{"compound": "barium vanadium tungsten oxide (Ba2VWO6)", "space_group": "#225", "method": "r²SCAN+U", "maximum local moment m_max [μB]": 2.04, "saturation magnetisation μ_0M_s [T]": 0.00, "energy gain of the FM state over the most stable alternative spin configuration [meV per magnetic atom]": -63}
{"compound": "nickel iodide (NiI)", "space_group": "#216", "method": "r²SCAN+rVV10", "maximum local moment m_max [μB]": 0.74, "saturation magnetisation μ_0M_s [T]": 0.21, "magnitude of the spin polarisation of the Fermi-level density of states [%]": 69, "energy gain of the FM state over the most stable alternative spin configuration [meV per magnetic atom]": 15}
{"compound": "CeCoAl4 intermetallic", "space_group": "#51", "method": "r²SCAN", "maximum local moment m_max [μB]": 0.91, "saturation magnetisation μ_0M_s [T]": 0.12, "magnitude of the spin polarisation of the Fermi-level density of states [%]": 72, "energy gain of the FM state over the most stable alternative spin configuration [meV per magnetic atom]": 2}
{"compound": "Cu3MoCl6", "space_group": "P31m", "method": "r²SCAN+U+rVV10", "maximum local moment m_max [μB]": 2.13, "saturation magnetisation μ_0M_s [T]": 0.00, "energy gain of the FM state over the most stable alternative spin configuration [meV per magnetic atom]": -5}
{"compound": "GdSBr", "space_group": "#14", "method": "r²SCAN+D3", "maximum local moment m_max [μB]": 6.97, "saturation magnetisation μ_0M_s [T]": 0.00, "energy gain of the FM state over the most stable alternative spin configuration [meV per magnetic atom]": -1}
{"compound": "protactinium manganese phosphide (PaMn2P2)", "space_group": "#139", "method": "r²SCAN", "maximum local moment m_max [μB]": 2.34, "saturation magnetisation μ_0M_s [T]": 0.00, "magnitude of the spin polarisation of the Fermi-level density of states [%]": 0.0, "energy gain of the FM state over the most stable alternative spin configuration [meV per magnetic atom]": -28}
{"compound": "Ni2Se2BrCl", "space_group": "#25", "method": "r²SCAN+rVV10", "maximum local moment m_max [μB]": 0.52, "saturation magnetisation μ_0M_s [T]": 0.00, "magnitude of the spin polarisation of the Fermi-level density of states [%]": 0.0, "energy gain of the FM state over the most stable alternative spin configuration [meV per magnetic atom]": -17}
{"compound": "double perovskite Sr2CrSbO6", "space_group": "#87", "method": "r²SCAN+U", "maximum local moment m_max [μB]": 2.43, "saturation magnetisation μ_0M_s [T]": 0.00, "energy gain of the FM state over the most stable alternative spin configuration [meV per magnetic atom]": -3, "experiment": "Sr2CrSbO6 (P-1): ordered moment 2.368 μB (for Cr, 2 K, neutron powder diffraction)"}
{"compound": "lithium iron oxide (LiFeO2)", "space_group": "#186", "method": "r²SCAN+U", "maximum local moment m_max [μB]": 4.00, "saturation magnetisation μ_0M_s [T]": 0.00, "energy gain of the FM state over the most stable alternative spin configuration [meV per magnetic atom]": -4, "experiment": "LiFeO2 (tetragonal, I41/amd): ordered moment 4.5 μB (for Fe, 77 K)"}
{"compound": "Ba2MnReO6", "space_group": "Fm-3m", "method": "r²SCAN", "maximum local moment m_max [μB]": 4.11, "saturation magnetisation μ_0M_s [T]": 0.34, "magnitude of the spin polarisation of the Fermi-level density of states [%]": 100, "experiment": "saturation moment per atom 0.391 μB"}
{"compound": "PbNi2TeO6", "space_group": "#63", "method": "r²SCAN+rVV10", "maximum local moment m_max [μB]": 1.63, "saturation magnetisation μ_0M_s [T]": 0.00, "energy gain of the FM state over the most stable alternative spin configuration [meV per magnetic atom]": -7}
{"compound": "Al2VO4", "space_group": "Cmmm", "method": "r²SCAN+U", "maximum local moment m_max [μB]": 2.02, "saturation magnetisation μ_0M_s [T]": 0.00, "magnitude of the spin polarisation of the Fermi-level density of states [%]": 0.0, "energy gain of the FM state over the most stable alternative spin configuration [meV per magnetic atom]": -109}
{"compound": "Cr2AsO6", "space_group": "C2/m", "method": "r²SCAN", "maximum local moment m_max [μB]": 2.08, "saturation magnetisation μ_0M_s [T]": 0.00, "energy gain of the FM state over the most stable alternative spin configuration [meV per magnetic atom]": -9.1}
{"compound": "manganese fluoride (MnF3)", "space_group": "#15", "method": "HSE", "maximum local moment m_max [μB]": 3.27, "saturation magnetisation μ_0M_s [T]": 0.85, "energy gain of the FM state over the most stable alternative spin configuration [meV per magnetic atom]": 0.0, "experiment": "ordered moment 4 μB (monoclinic, for Mn, 4.2 K)"}
{"compound": "uranium hafnium nitride (UHfN2)", "space_group": "#166", "method": "HSE", "maximum local moment m_max [μB]": 1.75, "saturation magnetisation μ_0M_s [T]": 0.51, "energy gain of the FM state over the most stable alternative spin configuration [meV per magnetic atom]": 5}
{"compound": "rubidium cobalt oxide (RbCo2O4)", "space_group": "#82", "method": "HSE", "maximum local moment m_max [μB]": 3.03, "saturation magnetisation μ_0M_s [T]": 0.09, "energy gain of the FM state over the most stable alternative spin configuration [meV per magnetic atom]": -563}
{"compound": "Gd4C2H2Se", "space_group": "#166", "method": "HSE", "maximum local moment m_max [μB]": 6.97, "saturation magnetisation μ_0M_s [T]": 0.00}
{"compound": "YNbCo4Sn2", "space_group": "P4/mmm", "method": "r²SCAN", "maximum local moment m_max [μB]": 1.24, "saturation magnetisation μ_0M_s [T]": 0.37, "magnitude of the spin polarisation of the Fermi-level density of states [%]": 100, "energy gain of the FM state over the most stable alternative spin configuration [meV per magnetic atom]": 27}
{"compound": "Ba2MnOF5", "space_group": "#65", "method": "r²SCAN+U", "remark": "the magnetic order is undecided", "maximum local moment m_max [μB]": 3.30, "saturation magnetisation μ_0M_s [T]": 0.35, "energy gain of the FM state over the most stable alternative spin configuration [meV per magnetic atom]": 0.0}
{"compound": "sodium iron oxide (NaFeO2)", "space_group": "#122", "method": "r²SCAN+U", "maximum local moment m_max [μB]": 3.70, "saturation magnetisation μ_0M_s [T]": 0.00, "energy gain of the FM state over the most stable alternative spin configuration [meV per magnetic atom]": -281, "experiment": "NaFeO2 (R-3m): saturation moment per atom 1.25 μB (in a saturating field, pulsed-field magnetization to 25 T); NaFeO2 (β, Pna21): ordered moment 4.2 μB (for Fe, 290 K)"}
{"compound": "copper tantalum selenide (CuTa3Se6)", "space_group": "#189", "method": "r²SCAN", "maximum local moment m_max [μB]": 0.17, "saturation magnetisation μ_0M_s [T]": 0.00, "magnitude of the spin polarisation of the Fermi-level density of states [%]": 0.0, "energy gain of the FM state over the most stable alternative spin configuration [meV per magnetic atom]": -3}
{"compound": "Mn2Ni2SiSb", "space_group": "#122", "method": "r²SCAN", "maximum local moment m_max [μB]": 3.58, "saturation magnetisation μ_0M_s [T]": 0.92, "magnitude of the spin polarisation of the Fermi-level density of states [%]": 39, "energy gain of the FM state over the most stable alternative spin configuration [meV per magnetic atom]": 187}
{"compound": "O1-LiTiS2", "method": "r²SCAN", "maximum local moment m_max [μB]": 0.67, "saturation magnetisation μ_0M_s [T]": 0.16, "magnitude of the spin polarisation of the Fermi-level density of states [%]": 37, "energy gain of the FM state over the most stable alternative spin configuration [meV per magnetic atom]": 3}
{"compound": "barium gallium uranium oxide (Ba2GaUO6)", "space_group": "#225", "method": "r²SCAN+U", "maximum local moment m_max [μB]": 0.89, "saturation magnetisation μ_0M_s [T]": 0.00, "energy gain of the FM state over the most stable alternative spin configuration [meV per magnetic atom]": -1}
{"compound": "zircon-type PrCrO4", "method": "r²SCAN+U", "remark": "4f moments left out", "maximum local moment m_max [μB]": 0.75, "saturation magnetisation μ_0M_s [T]": 0.00, "energy gain of the FM state over the most stable alternative spin configuration [meV per magnetic atom]": -10}
{"compound": "rubidium nickel sulfide (RbNi3S4)", "space_group": "#191", "method": "GGA-PBE", "maximum local moment m_max [μB]": 0.23, "saturation magnetisation μ_0M_s [T]": 0.06, "magnitude of the spin polarisation of the Fermi-level density of states [%]": 83, "energy gain of the FM state over the most stable alternative spin configuration [meV per magnetic atom]": 0.0}
{"compound": "BaSrFeNbO6", "space_group": "#216", "method": "r²SCAN", "maximum local moment m_max [μB]": 3.93, "saturation magnetisation μ_0M_s [T]": 0.00, "energy gain of the FM state over the most stable alternative spin configuration [meV per magnetic atom]": -34}
{"compound": "Sc3Co3Ge2Si", "space_group": "P-62m", "method": "r²SCAN", "maximum local moment m_max [μB]": 1.41, "magnitude of the spin polarisation of the Fermi-level density of states [%]": 20}
{"compound": "plutonium fluoride (PuF4)", "space_group": "#37", "method": "r²SCAN", "maximum local moment m_max [μB]": 3.57, "saturation magnetisation μ_0M_s [T]": 0.71, "energy gain of the FM state over the most stable alternative spin configuration [meV per magnetic atom]": 3}
{"compound": "rubidium manganese fluoride (Rb4Mn3F12)", "space_group": "#65", "method": "r²SCAN+U", "remark": "the magnetic order is undecided", "maximum local moment m_max [μB]": 4.19, "saturation magnetisation μ_0M_s [T]": 0.00, "energy gain of the FM state over the most stable alternative spin configuration [meV per magnetic atom]": -17}
{"compound": "europium yttrium nitride (EuYN2)", "space_group": "#129", "method": "r²SCAN", "maximum local moment m_max [μB]": 6.20, "saturation magnetisation μ_0M_s [T]": 1.14, "magnitude of the spin polarisation of the Fermi-level density of states [%]": 100, "energy gain of the FM state over the most stable alternative spin configuration [meV per magnetic atom]": 5}
{"compound": "CuTiF6", "space_group": "P-1", "method": "GGA-PBE", "maximum local moment m_max [μB]": 0.74, "saturation magnetisation μ_0M_s [T]": 0.00, "energy gain of the FM state over the most stable alternative spin configuration [meV per magnetic atom]": -5}